Calculated properties

crystal; space group; system; theory; remark; result; expt.
ScNbSn2; Pmn21; -; PET-OMat-S (machine-learned potential); -; V/N 22 Å³ per atom; -
ordered Al₀.₆₂₅In₀.₃₇₅P₀.₂₅As₀.₂₅Sb₀.₅; Cm; -; PET-OMAD-S (machine-learned potential); -; V/N 27 Å³ per atom; -
VSnS₄; Cmmm; pressurized to 2 GPa; MS2; -; magnetic moment per atom 0.2 μ_B/atom; -
2H-SnS₂; -; ε_biax = -2.4% in the (0001) plane, all other strains zero; PBE+D3; -; calculated band gap Eg 1.4 eV; unstrained SnS2 (CdI2 type, berndtite, P-3m1): band gap 2.2 eV
TaCrN₂; P4/mmm; -; DFT (PBEsol); -; V/N 10 Å³ per atom; -
MgCd3Cu2O6; P3m1; -0.8% biaxial strain in the (0001) plane; DFT (PBEsol); -; "DOS near EF (about ±0.4 eV) 0.312 states/eV per atom; energy relative to the unstrained structure 0.910 meV per atom; average of the two in-plane principal stresses (tension taken as positive) -1.092 GPa"; -
galena (PbS); -; -; DFT (PBEsol); -; V/N 26 Å³ per atom; volume 25.91 Å³/atom (150 K, diffraction)
RuMo4; I4/mmm; at 3 GPa; DFT (PBE); -; relative change in volume ΔV/V0 -1.142 %; -
ordered WReSe₃.₅Te₀.₅; Pm; -; r²SCAN+D3(BJ); -; "ρ_calc 9.393 g/cc; average nearest-neighbor distance ⟨dNN⟩ 2.531 angstrom; length of lattice vector a 5.774 angstrom; b 3.278 angstrom; lattice constant c 13.27 angstrom; β angle of the conventional unit cell 90.27 °"; -
cubic SrRuO₃; Pm3̄m; -; DFT (PBEsol); -; "spin polarization ratio near the Fermi energy 9.66 %; G_VRH 79.75 GPa; Hill-averaged Young's modulus 208.8 GPa; elastic tensor component C11 310.7 GPa; elastic tensor component C12 117.9 GPa; elastic tensor component C44 70.26 GPa"; SrRuO3 (Pnma): shear modulus 60.1 GPa (sound velocities), Young's modulus 161 GPa (sound velocities)
ZrRuGe₂Si₂; C2; -3% [010] uniaxial strain; DFT (PBEsol); -; "energy relative to the unstrained structure 6.126 meV per atom; uniaxial stress (tension positive) -4.773 GPa"; -
ordered ZrSe₀.₅Te₁.₅; P3̄m1; P3̄m1 ordered phase, 5% dissimilar pairs; DFT-LDA; doubtful: it includes the strain energy of another functional's geometry; ΔEf -0.9 eV per atom; -
Ba2SrSi6; P-3m1; -1.5% biaxial strain in the (10-10) plane; DFT (PBEsol); -; V/N 24 Å³ per atom; -
BeSnCTe; I2₁2₁2₁; -; DFT (PBEsol); -; ΔEf 0.5 eV per atom; -
Mg4AlNbO8; I-4; -; RPBE; -; calculated band gap Eg 3.7 eV; -
ordered W₀.₅Mo₀.₅O₃; Pmm2; -1.5% isotropic strain within the (001) plane; DFT-LDA; -; "energy relative to the unstrained structure 9.540 meV per atom; average of the two in-plane principal stresses (tension taken as positive) -7.317 GPa"; -